* PdAu4Ag3 (space group I4/mmm), (100) surface, 8.1 Å film: vdW-DF-cx density of states within about 0.2 eV of the Fermi level 0.284 states/eV per atom
* gamma-N3Nb4 (space group #139), Au-on-Nb substitution (Au(Nb)) (5-fold site), 1 out of 20: r²SCAN lattice constant a 4.424 Å, lattice constant c 8.611 Å, mean distance from the doped site to its 5 nearest neighbours 2.555 Å, change in volume per atom 1.222 %
* PdRh2Si2 (space group #127), neutral antisite Si on the Rh sublattice (Si(Rh)), 30 atoms/cell: PBEsol density of states within about 0.4 eV of the Fermi level 0.324 states/eV per atom
* CuHfNS (space group #166), Se-on-S substitution (Se(S)), 1 out of 8: DD-PBE0 calculated widest gap near the Fermi level 1.490 eV, calculated gap between filled and empty levels 1.490 eV
* KNaO6Ru2(001) (space group #15), 13.7-Å-thick slab: r²SCAN (remark: not the ground state) net magnetic moment 0.20 μB/atom
* Ag4Ti(100) (space group #87), 9.6-Å-thick slab: EAM (force field) surface energy 1.23 J/m2
* Nb4Ir3Rh (space group Pmmm): PBEsol density of states within about 0.4 eV of the Fermi level 0.812 states/eV per atom
* O2Sr(100) (space group #71), 10.5-Å-thick slab: HSE06 ionization energy 4.13 eV
* ordered CdS0.6Te0.4(11-20) (space group #160), 4.3-Å-thick slab: PBEsol calculated smallest direct gap 2.038 eV
* AsBi6Sb3Se4 (space group #1): PET-MAD-S 1.6 (machine-learned potential) bulk modulus 32 GPa
* TiMoSe4 (space group Cm), sheet, 2 layers: HSE06+D3(BJ) density of states within about 0.2 eV of the Fermi level 0.296 states/eV per atom
* K3S4W(001) (space group #217), 11.4-Å-thick slab: r2SCAN+SOC work function 3.16 eV
* H3LiO2 (space group #12): SG4 mean electron effective mass 0.56 m_e
* TeTi (space group #129), isolated sheet, 2-layer-thick film: HISS density of states within about 0.2 eV of the Fermi level 0.444 states/eV per atom
* AlTaTiW(110) (space group #216), 6.7-Å-thick slab: r²SCAN work function 4.64 eV
* HfMo3Se2Te6 (space group P3m1), As substituting for Te (site 5 of 6), 1 in 24: HSE06 density of states within about 0.4 eV of the Fermi level 0.187 states/eV per atom
* CuSc2Se (space group #11), N-on-Se substitution (N(Se)), 1 out of 8: PBEsol (remark: doubtful: it relaxed to a cell whose proportions differ from the given one's by over 8%) substitution energy 0.11 eV
* AsSe3Tl(100) (space group #4), 19.1-Å-thick slab: HISS electron affinity 3.57 eV
* CaRh2 (space group #227), neutral Rh-site vacancy (V(Rh)), 24 atoms/cell: r²SCAN mean outward shift of the defect site's first shell of neighbours 0.041 Å, largest shift of a host atom 0.078 Å
* Zr3Sn (space group Pmmn): PBEsol volume 21.7 Å³/atom; vs experiment: Zr3Sn (Pm-3n): volume 22.31 Å³/atom (diffraction)
* beta-Mn-type Al2CMo3: HSE06 (remark: doubtful: it includes the strain energy of another functional's geometry) formation energy -0.19 eV/atom
* MnPtS3Se (space group #6): r²SCAN (remark: not the ground state) calculated band gap 0.00 eV
* B5NbZr5 (space group #12): PBEsol volume 14.9 Å³/atom
* Na3N (space group Pm-3m): HSE06 density of states within about 0.4 eV of the Fermi level 0.611 states/eV per atom
* Hf4MgN5 (space group #87), neutral N self-interstitial (N(i)), 30-atom host supercell, chemical potentials taken from the elemental phases: HSE06 (remark: doubtful: it includes the strain energy of another functional's geometry) formation energy 3.67 eV
* Os2Si2U (space group #12): PBEsol lattice constant a 5.806 Å, lattice constant b 9.534 Å, lattice constant c 4.108 Å
* AuIn2 (space group Fm-3m), (311) surface, 11.8 Å film: PBEsol calculated band gap 0.00 eV; vs experiment: bulk AuIn2 (Fm-3m): band gap 0 eV (a metal, no gap)
* MnAl5 (space group P-62m), (10-10) surface, 12.1 Å film: r2SCAN+rVV10 surface energy 1.59 J/m2
* C4HgN4Se4Zn (space group #82), B-on-C substitution (B(C)), 1 out of 8: DD-r2SCANH (remark: doubtful) calculated widest gap near the Fermi level 2.358 eV
* RbAuS2 (space group P4/mbm): HSE06 volume 27.4 Å³/atom
* CaCu2Pd2Zn2 (space group #44): r²SCAN formation energy -0.38 eV/atom
* AgO2Rb(100) (space group #15), 16.3-Å-thick slab: HSE06 calculated band gap 2.20 eV